rhombohedral LaFeO3 (No. 167), external pressure of 8 GPa by DFT (PBE) -> magnetic moment 0.54 Bohr magnetons per atom; vs experiment: LaFeO3 (orthorhombic perovskite, Pnma) at ambient pressure: saturation moment per atom 0.0088 μB (single crystal, in a saturating field, weak ferromagnetic moment of canted antiferromagnet, bulk)
tetrataenite (NiFe), uniaxially strained by +3% along [001], zero transverse strain by DFT-LDA -> magnetic moment 1.47 Bohr magnetons per atom; vs experiment: unstrained Fe0.5Ni0.5 (alloy, Fm-3m): saturation moment per atom 1.56 μB (single crystal, 300 K, disordered, volume magnetization)
tetragonal Fe6PtNi (No. 123), uniaxially strained by -0.5% along [100] by DFT (PBEsol) -> magnetic moment 2.11 Bohr magnetons per atom
rhombohedral BiFeO3 (R3c) by HSE06 hybrid DFT -> magnetic moment 0.00 Bohr magnetons per atom; vs experiment: BiFeO3 (perovskite): saturation moment per atom 0.01 μB (in a saturating field, 5 K, weak ferromagnetism of canted antiferromagnet, epitaxial film, SQUID magnetometry)
MnFeAl2 (P4/mmm) by DFT (PBEsol) -> magnetic moment 0.63 Bohr magnetons per atom; vs experiment: MnFeAl2 (alloy, Pm-3m): saturation moment per atom 0.4725 μB (5 K, vibrating sample magnetometry)
Cs2KHoCl6 (Fm-3m) by DFT-LDA -> magnetic moment 0.40 Bohr magnetons per atom
tetragonal Cs3CoBr5 (No. 140) by DFT-LDA -> magnetic moment 0.33 Bohr magnetons per atom
orthorhombic Na5MnO4 (No. 31), spins antiparallel between neighbouring (001) planes by PW91 -> magnetic moment 0.00 Bohr magnetons per atom
monoclinic CrAs2P2 (No. 14) by DFT (PBE) -> magnetic moment 0.40 Bohr magnetons per atom
orthorhombic Ba2MnFeO5 (No. 69) by PBE+U -> magnetic moment 0.09 Bohr magnetons per atom
CdCl2-type NiCl2 (No. 166), biaxially strained by -2% in the (0001) plane by DFT-LDA -> magnetic moment 0.67 Bohr magnetons per atom
trigonal Pt4CoAl3 (No. 156) by DFT (PBEsol) -> magnetic moment 0.15 Bohr magnetons per atom
trigonal Co3Al (No. 164) by rev-vdW-DF2 -> magnetic moment 0.00 Bohr magnetons per atom
tetragonal MnFeCo3Ni3 (No. 115), biaxially strained by +3.6% in the (001) plane by DFT (PBEsol) -> magnetic moment 1.45 Bohr magnetons per atom
Cr3GeP (P-421m) by DFT (PBEsol) -> magnetic moment 0.18 Bohr magnetons per atom
CrMn2 (Fmmm) by DFT (PBEsol) -> magnetic moment 0.50 Bohr magnetons per atom
RuNbO4 (Cmmm), +1.6% uniaxial strain along [100] by DFT (PBE) -> magnetic moment 0.17 Bohr magnetons per atom
orthorhombic Co2Cu2Al (No. 44), uniaxially strained by -0.5% along [100] by optB88-vdW -> magnetic moment 0.48 Bohr magnetons per atom
CoNi2TeO6 (R3), +1.5% biaxial strain in the (0001) plane by DFT (PBE) -> magnetic moment 0.30 Bohr magnetons per atom
orthorhombic CrWN2 (No. 44) by LAK -> magnetic moment 0.50 Bohr magnetons per atom
orthorhombic Hf3VO8 (No. 71) by DFT (PBEsol) -> magnetic moment 0.08 Bohr magnetons per atom
tetragonal MnFe2Pt4Ni5 (No. 99) by r2SCAN meta-GGA -> magnetic moment 1.29 Bohr magnetons per atom
cubic Rb4Mn3ZnF12 (No. 229) by PBE+U -> magnetic moment 0.25 Bohr magnetons per atom
cubic CoPt (No. 221) by DFT (PBE) -> magnetic moment 1.16 Bohr magnetons per atom; vs experiment: CoPt (CuAu type, P4/mmm): saturation moment per atom 1 μB (0 K, ordered state)
orthorhombic Sr2CuNi2O5 (No. 65) by PBE+U -> magnetic moment 0.00 Bohr magnetons per atom
monoclinic Zn2Ta2VO8 (No. 15) by r2SCAN meta-GGA -> magnetic moment 0.00 Bohr magnetons per atom
orthorhombic Co2AuGe2 (No. 51) by DFT (PBE) -> magnetic moment 0.03 Bohr magnetons per atom
orthorhombic GdLaRu4Si4 (No. 65), biaxially strained by -0.5% in the (010) plane by r2SCAN meta-GGA -> magnetic moment 0.72 Bohr magnetons per atom
LaRu2BiO6 (R32) by revTPSS -> magnetic moment 0.20 Bohr magnetons per atom
β-NiMn, biaxially strained by -2% in the (001) plane by DFT (PBE) -> magnetic moment 2.20 Bohr magnetons per atom
MnHg2TeO6 (P-1) by r2SCAN meta-GGA -> magnetic moment 0.00 Bohr magnetons per atom
AgTiCo6C2 (P4/mmm) by DFT (PBE) -> magnetic moment 0.15 Bohr magnetons per atom